Simulation summary

## Ca2TaTiO6 (No. 225)
MACE-MPA-0 (machine-learned potential) results
arithmetic mean of the Voigt and Reuss shear moduli: 75.78 GPa
Young's modulus E in the Hill approximation: 199.4 GPa
c11: 342.4 GPa
c12: 99.25 GPa
c44: 54.69 GPa
Voigt-Reuss-Hill Poisson ratio ν_VRH: 0.316

## H2PbFe2As2O10 (C2/m), spins alternating (110) planes
GGA-PBE results
magnetic moment: 0.0 μB/atom

## RuAsP (No. 31)
GGA-PBEsol results
Debye characteristic temperature from elastic data: 551.1 K

## Ta2Se5 (Cmmm), at 0.5 GPa
LAK results
remark: doubtful: the average over energy may be far from the value at the Fermi level itself, and can even change the other way
DOS within ~0.2 eV of EF: 0.551 states/eV per atom

## Hf3Si3N8 (No. 174)
r²SCAN results
enthalpy of formation: -1.3 eV per atom

## corundum-type In2S3, biaxially strained by +3% in the (11-20) plane, cell otherwise fixed
GGA-PBE results
remark: doubtful: the gap is so narrow that the bands may be crossed or inverted
calculated band gap: 0.1 eV
experimental value: unstrained In2S3 (I41/amd): band gap 2.12 eV (powder, optical characterisation)

## Si3Ge2Sn (P3m1), -1% uniaxial strain along [0001]
GFN1-xTB (tight binding) results
strain-induced change in total energy: 0.910 meV per atom
uniaxial stress (tension positive): -1.195 GPa

## PbTiBr6 (No. 149)
HSE results
calculated band gap: 2.4 eV

## Co2PtPd (No. 47)
EAM (force field) results
cell volume per atom: 13 Å³ per atom

## WMoN2 (P-3m1), +1.5% shear strain between [1-100] and [0001]
GGA-PBE results
DOS within ~0.2 eV of EF: 0.433 states/eV per atom
mean Fermi velocity ⟨vF⟩: 7.413 10⁵ m/s

## L10 PtPd (P4/mmm), -0.5% biaxial strain in the (001) plane
MACE-MPA-0 (machine-learned potential) results
remark: without LO-TO splitting
top zone-centre optical mode: 190 cm-1

## W2Mo (No. 164), (0001) in-plane biaxial strain of +3%
EAM (force field) results
cell volume per atom: 16 Å³ per atom

## HfMn6Ga6 (P6/mmm), on the lattice of HfMn6Sn6
GGA-PBEsol results
DOS within ~0.4 eV of EF: 0.913 states/eV per atom
spin polarisation near the Fermi level: -30.05 %
maximum site-projected spin moment: 2.656 μB

## ZnSnO3 (C2/m), +1.6% biaxial strain in the (100) plane
GGA-PBE results
lattice constant a: 12.86 Å
b-axis lattice constant: 3.329 Å
lattice constant c: 6.273 Å
density: 5.945 g/cc
avg. NN distance rNN: 1.995 Å
shortest center-to-vertex distance in the Zn coordination polyhedron: 1.946 Å

## Zn3Al2Ge3N8 (No. 35), at 5 GPa
GGA-PBEsol results
cell volume per atom: 11 Å³ per atom

## Al4Se3S (R3m)
PBE+D3(BJ) results
cell volume per atom: 24 Å³ per atom